{"compound": "SnCd2MgO4", "space_group": "R3m", "method": "PET-OMat-S (machine-learned potential)", "remark": "without LO-TO splitting", "highest zone-center phonon [cm⁻¹]": 534}
{"compound": "BiScO3", "space_group": "R3c", "method": "DFT (PBEsol)", "remark": "without LO-TO splitting", "highest zone-center phonon [cm⁻¹]": 650}
{"compound": "AlLiS2", "space_group": "P63/mmc", "method": "PET-OMat-S (machine-learned potential)", "remark": "without LO-TO splitting", "highest zone-center phonon [cm⁻¹]": 689}
{"compound": "BiCd2YO6", "space_group": "R3", "method": "HISS", "remark": "without LO-TO splitting", "highest zone-center phonon [cm⁻¹]": 690}
{"compound": "Bi3Al3Cd2ZnS3", "space_group": "Cm", "method": "SevenNet-0 (machine-learned potential)", "remark": "without LO-TO splitting", "highest zone-center phonon [cm⁻¹]": 421}
{"compound": "ZrIr2Zn", "space_group": "P4/mmm", "method": "HSE12s", "remark": "without LO-TO splitting", "highest zone-center phonon [cm⁻¹]": 224}
{"compound": "Al3InAsSb3", "space_group": "Cm", "system": "at 3 gigapascals", "method": "hybrid DFT (HSE06)", "remark": "without LO-TO splitting", "highest zone-center phonon [cm⁻¹]": 373}
{"compound": "CdRbSbF6", "space_group": "P312", "method": "SevenNet-0 (machine-learned potential)", "remark": "without LO-TO splitting", "highest zone-center phonon [cm⁻¹]": 396}
{"compound": "cubic antiperovskite Sr3GeO", "space_group": "Pm-3m", "method": "DFT (r2SCAN)", "remark": "without LO-TO splitting", "highest zone-center phonon [cm⁻¹]": 283}
{"compound": "H2HgNCl", "space_group": "Pmma", "system": "uniaxially strained by -0.5% along [010]", "method": "DFT (LDA)", "remark": "without LO-TO splitting", "highest zone-center phonon [cm⁻¹]": 3118}
{"compound": "SnAg2MgSe4", "space_group": "P-42m", "system": "uniaxially strained by +3% along [001]", "method": "PET-MAD-S 1.6 (machine-learned potential)", "remark": "without LO-TO splitting", "highest zone-center phonon [cm⁻¹]": 297}
{"compound": "MoB3", "space_group": "R-3m", "method": "DFT (PBEsol)", "remark": "without LO-TO splitting", "highest zone-center phonon [cm⁻¹]": 974}
{"compound": "NbNi", "space_group": "P4/mmm", "method": "DFT (PBEsol)", "remark": "without LO-TO splitting", "highest zone-center phonon [cm⁻¹]": 241}
{"compound": "Bi2Sr2Ba", "space_group": "P-3m1", "method": "DFT (r2SCAN)", "remark": "without LO-TO splitting", "highest zone-center phonon [cm⁻¹]": 122}
{"compound": "InSc3Ag2", "space_group": "P4/mmm", "method": "DFT (r2SCAN)", "remark": "without LO-TO splitting", "highest zone-center phonon [cm⁻¹]": 225}
{"compound": "CoSF", "space_group": "P3m1", "method": "r2SCAN+rVV10", "remark": "without LO-TO splitting", "highest zone-center phonon [cm⁻¹]": 478}
{"compound": "CuAl", "space_group": "Pnma", "method": "PET-OMat-S (machine-learned potential)", "remark": "without LO-TO splitting", "highest zone-center phonon [cm⁻¹]": 353}
{"compound": "rhombohedral NbKO3", "space_group": "R3m", "observed": "highest zone-centre phonon = 600 cm⁻¹ (A1(TO) frequency)", "method": "DFT (LDA)", "remark": "without LO-TO splitting", "highest zone-center phonon [cm⁻¹]": 562}
{"compound": "In2Bi3AgAu2", "space_group": "C222", "method": "SevenNet-l3i5 (machine-learned potential)", "remark": "doubtful: it relaxed to a cell whose proportions differ from the given one's by over 8%; without LO-TO splitting", "highest zone-center phonon [cm⁻¹]": 114}
{"compound": "In2Ni3Ge", "space_group": "P6/mmm", "system": "using the Ni3In2Sn cell parameters", "method": "HISS", "remark": "without LO-TO splitting", "highest zone-center phonon [cm⁻¹]": 261}
{"compound": "Sr2AuAl7", "space_group": "P-4m2", "method": "MACE-MPA-0 (machine-learned potential)", "remark": "without LO-TO splitting", "highest zone-center phonon [cm⁻¹]": 321}
{"compound": "In2Mn3VC2", "space_group": "P3m1", "method": "DFT (r2SCAN)", "remark": "without LO-TO splitting", "highest zone-center phonon [cm⁻¹]": 632}
{"compound": "HfTi2O", "space_group": "Cmmm", "method": "hybrid DFT (HSE06)", "remark": "without LO-TO splitting", "highest zone-center phonon [cm⁻¹]": 555}
{"compound": "In2Ga3P3Bi2", "space_group": "R3m", "method": "PET-MAD-S 1.6 (machine-learned potential)", "remark": "without LO-TO splitting", "highest zone-center phonon [cm⁻¹]": 363}